Calculated properties

| Crystal | Symmetry | System | Theory | Remark | Result | lab value |
|---|---|---|---|---|---|---|
| InCu₂ScO₄ | P2/m, #10 | uniaxial strain ∥ [100]: -4.5%, transverse dimensions constant | GGA-PBEsol | - | computed VBM–CBM gap 1.46 eV | - |
| Ni₂CdCl₆ | - | freestanding sheet, constrained to the MnNi₂Cl₆ lattice | HSE | - | net spin moment 0.44 μB/atom | - |
| MnB₂ (manganese diboride) | P6/mmm, #191 | - | GGA-PBE | not the ground state | volume 7.5 Å³/atom | volume 7.92 Å³/atom (diffraction) |
| LuBiAl2O6 | P4/mmm | - | PBEsol+U | - | volume 10.1 Å³/atom | - |
| antifluorite dimagnesium germanide | Fm-3m, #225 | constrained to the Mg₂Si lattice | PBE+D3(BJ) | without LO-TO splitting | maximum zone-center phonon frequency (no LO-TO splitting) 272 cm^-1 | - |
| marcasite ferrous disulfide | Pnnm, #58 | +0.8% [001] uniaxial strain | GGA-PBE | without LO-TO splitting | maximum zone-center phonon frequency (no LO-TO splitting) 462 cm^-1 | unstrained FeS2 (Pnnm): highest zone-centre phonon 455 cm⁻¹ (Raman scattering) |
| Cs2ZnBr4 | Pnma | +0.5% uniaxial strain along [010] | GGA-PBE | - | hole conductivity effective mass (directional harmonic mean) 1.217 m0; strain energy 0.015 meV per atom; stress along the uniaxial loading direction (positive for tension) 0.060 GPa | - |
| MnCdGeO₄ | Imma, #74 | +2.4% biaxial strain parallel to (001), zero out-of-plane strain | GGA-PBEsol | - | highest spin moment of any atom 3.892 Bohr magnetons; strain energy 11.14 meV per atom; mean biaxial stress (tension positive) 6.289 GPa | - |
| Sn₂Ge₂Se₅S₃ | - | freestanding sheet, under an in-plane biaxial strain of -1.2% | GGA-PBE | - | CBM effective mass 0.38 m0 | - |
| Cu₃Si (tricopper silicide) | P-6m2, #187 | - | RPBE | - | DOS near E_F (about ±0.2 eV) 0.311 states/eV per atom | - |
| Ni2Ge3 | P-3m1 | - | PET-OMat-S (machine-learned potential) | - | bulk elastic modulus 111 GPa | - |
| Ca2SrTi3O9 | Amm2 | -4.5% uniaxial strain along [100], other dimensions held | GGA-PBEsol | - | hole conductivity effective mass (directional harmonic mean) 1.205 m0; strain energy 28.22 meV per atom; stress along the uniaxial loading direction (positive for tension) -17.55 GPa | - |
| CsBrF | I4/mmm, #139 | +1.5% biaxial strain parallel to (001), zero out-of-plane strain | GGA-PBEsol | - | avg. NN distance r_NN 2.571 Å; smallest first-neighbour distance of fluorine 2.418 Å; longest center-to-vertex distance in the F coordination polyhedron 2.418 Å | - |
| WTaGe₂Si₂ | Amm2, #38 | - | GGA-PBE | - | volume 15.0 Å³/atom | - |
| C14 Fe₂Nb | - | - | GGA-PBEsol | doubtful | volume 12.4 Å³/atom | - |
| InTi₃N₄ | Pm-3m, #221 | - | MACE-MPA-0 (machine-learned potential) | - | volume 10.5 Å³/atom | - |
| cristobalite-like GeSe2 | I-42d | -0.8% uniaxial strain along [100] | HSE | - | computed VBM–CBM gap 2.14 eV | unstrained GeSe2 (amorphous): optical gap 2.1 eV (298 K) |
| Sr₃NCl₃ | Pm-3m, #221 | - | GGA-PBEsol | - | C44 20.86 GPa; Voigt-Reuss-Hill Poisson ratio ν_VRH 0.241; longitudinal wave speed c_L in a polycrystal 4.942 km s⁻¹; polycrystalline transverse sound velocity 2.886 km s⁻¹; Debye characteristic temperature from elastic data 322.1 K | - |
| InB5P6 | Amm2 | - | GFN1-xTB (tight binding) | - | volume 17.6 Å³/atom | - |
| NaAgO | P4/mmm, #123 | - | GGA-PBEsol | - | volume 15.4 Å³/atom | NaAgO (I-4m2): volume 17.37 Å³/atom (diffraction) |
| PdAuAg6 | P4/mmm | -0.8% biaxial strain in the (001) plane | EAM (force field) | - | strain energy 0.648 meV per atom; mean biaxial stress (tension positive) -0.802 GPa | - |
| WHfO4 | Pnc2 | - | RPBE | - | volume 12.2 Å³/atom | - |
| GaInS₂ | - | freestanding sheet, under an in-plane biaxial strain of +1% | r²SCAN | doubtful | CBM depth below vacuum 4.54 eV | - |
| D0a Ni₃Ta | - | - | SCAN | - | DOS near E_F (about ±0.2 eV) 0.578 states/eV per atom | - |